Simulation summary

Task: estimate the r2SCAN+rVV10 result for ordered GeSe₀.₅Te₀.₅ [Pmn2₁, orthorhombic] (+2.4% biaxial strain parallel to (010), zero out-of-plane strain).
Answer: mean NN distance 2.641 angstrom, distance from germanium to the closest atom in its first coordination shell 2.535 angstrom and longest Ge–X distance (X = first-shell neighbor) 2.761 angstrom

Q: What does r2SCAN+D3(BJ)-ATM give for C5H6N2O4 [P-1]?
A: The volume is 9.3 A^3/atom.
Experiment gives it a volume of 9.88 Å³/atom (293 K, diffraction).

Q: What does rev-vdW-DF2 give for Sr₂SBr₂ [R-3m, rhombohedral]?
A: The volume is 32.5 A^3/atom.

Q: What does DFT-PBEsol give for CsCl-type SrTe [Pm-3m] (at 2 GPa) (remark: doubtful: the gap is so narrow that the bands may be inverted)?
A: The directional harmonic mean hole mass ⟨1/mh*⟩⁻¹ is 0.235 m0.